- ZnYAsO in P4/nmm: HSE06 hybrid DFT theoretical minimum direct band gap 1.81 eV, theoretical density 5.89 g cm⁻³, energy above the lowest-energy combination of other phases -15 meV per atom; vs expt.: band gap 1.9 eV (optical)
- AgAsO2 in Pbca: HSE06 hybrid DFT theoretical minimum direct band gap 3.35 eV, theoretical band gap with SOC 3.32 eV, theoretical density 4.70 g cm⁻³, energy above the lowest-energy combination of other phases 79 meV per atom
- InAsSe3 in Cmc2_1: HSE06+D3 theoretical minimum direct band gap 1.67 eV, theoretical band gap with SOC 1.04 eV, theoretical density 6.08 g cm⁻³, energy above the lowest-energy combination of other phases -12 meV per atom
- BeB2C2 in Pmmn: HSE06 hybrid DFT theoretical minimum direct band gap 1.68 eV
- chalcopyrite GaLiTe2: HSE06+D3 theoretical minimum direct band gap 2.83 eV, theoretical band gap with SOC 2.16 eV, theoretical density 4.94 g cm⁻³, energy above the lowest-energy combination of other phases -11 meV per atom; vs expt.: band gap 2.41 eV (chalcopyrite, single crystal, 298 K), band gap 2.41 eV
- TaNiLaSrO6 in Cm: r²SCAN+U theoretical minimum direct band gap 3.08 eV
- BaSnF4 in P4/nmm: HSE06 hybrid DFT theoretical minimum direct band gap 4.51 eV
- Al2CaO4 in P2_1/m: PBE0 theoretical minimum direct band gap 7.66 eV, theoretical density 3.64 g cm⁻³, energy above the lowest-energy combination of other phases -1 meV per atom; vs expt.: Al2CaO4 (P21/c): density 2.98 g/cm³
- CdMgSe2 in Pmn2_1: HSE06 hybrid DFT theoretical minimum direct band gap 2.40 eV, theoretical band gap with SOC 2.31 eV
- La2Sr2O5 in Cmce: r²SCAN+rVV10 theoretical minimum direct band gap 3.90 eV
- MnLaCsSe3 in Cmcm: r2SCAN meta-GGA theoretical minimum direct band gap 2.13 eV
- Y6Bi17MoO36 in P1: HSE06 hybrid DFT theoretical minimum direct band gap 1.52 eV
- Al2GeSe in P-4m2: HSE06 hybrid DFT theoretical minimum direct band gap 1.24 eV
- stannite HgCu2GeTe4 in I-42m: HSEsol theoretical minimum direct band gap 0.45 eV, theoretical band gap with SOC 0.17 eV, theoretical density 6.81 g cm⁻³; vs expt.: density 6.743 g/cm³ (tetragonal, calculated from X-ray cell)
- tellurite (TeO2): HSE06+D3 theoretical minimum direct band gap 3.34 eV, theoretical band gap with SOC 3.26 eV, theoretical density 5.89 g cm⁻³, energy above the lowest-energy combination of other phases -62 meV per atom; vs expt.: optical gap 3.7 eV (optical absorption), density 5.9 g/cm³ (tellurite)
- Al3InAs4 in P-43m: HSE06 hybrid DFT theoretical minimum direct band gap 2.18 eV, theoretical band gap with SOC 2.06 eV
- PrCsSe2 in R-3m: HSE06 hybrid DFT (remark: 4f levels left out) theoretical minimum direct band gap 3.11 eV, theoretical band gap with SOC 2.43 eV
- SnMg2GeN4 in Pmn2_1: HSE06 hybrid DFT theoretical minimum direct band gap 2.77 eV, theoretical band gap with SOC 2.77 eV
- TiSnB2O6 in R-3: HSE06 hybrid DFT theoretical minimum direct band gap 3.27 eV
- AgSmO2 in R-3m: HSE06 hybrid DFT (remark: 4f levels left out) theoretical minimum direct band gap 4.26 eV, theoretical band gap with SOC 3.83 eV
- ScKHBP2O9 in P-1: HSE06 hybrid DFT theoretical minimum direct band gap 7.13 eV
- TaTiRbO5 in Pnma: HSE06 hybrid DFT theoretical minimum direct band gap 4.86 eV
- NaInTe2 in Ibam: r²SCAN+rVV10 theoretical minimum direct band gap 1.15 eV
- Ag3K3As2 in R-3m: HSE06 hybrid DFT theoretical minimum direct band gap 1.82 eV, theoretical band gap with SOC 1.76 eV, theoretical density 4.30 g cm⁻³, energy above the lowest-energy combination of other phases -62 meV per atom
- Ba4Nb2O9 in P63/m: HSE06 hybrid DFT theoretical minimum direct band gap 5.16 eV, theoretical band gap with SOC 5.16 eV
- KGe3As3 in Pbam: HSE06 hybrid DFT theoretical minimum direct band gap 1.73 eV, theoretical band gap with SOC 1.68 eV
- GaCuTeS in Cc: HSE06 hybrid DFT theoretical minimum direct band gap 1.68 eV, theoretical band gap with SOC 1.60 eV
- Zn2SiO4 in Pbca: HSE06 hybrid DFT theoretical minimum direct band gap 4.65 eV; vs expt.: Zn2SiO4 (willemite, R-3): band gap 5.4 eV
- scheelite-type ReNaO4: r²SCAN+rVV10 theoretical minimum direct band gap 3.97 eV
- fersmite (Nb2CaO6): HSE06 hybrid DFT theoretical minimum direct band gap 5.35 eV, theoretical band gap with SOC 5.29 eV
- Sn3Cd2O8 in C2/m: HSE06 hybrid DFT theoretical minimum direct band gap 2.91 eV, theoretical band gap with SOC 2.91 eV
- Ga3InO6 in Cm: HSE06 hybrid DFT theoretical minimum direct band gap 3.62 eV, theoretical band gap with SOC 3.36 eV, theoretical density 5.93 g cm⁻³, energy above the lowest-energy combination of other phases 94 meV per atom; vs expt.: (In0.25Ga0.75)2O3 (alloy): band gap 4.55 eV (film); In0.5Ga1.5O3 (alloy, monoclinic beta-Ga2O3 type (dominant), C2/m): band gap 4.55 eV (film)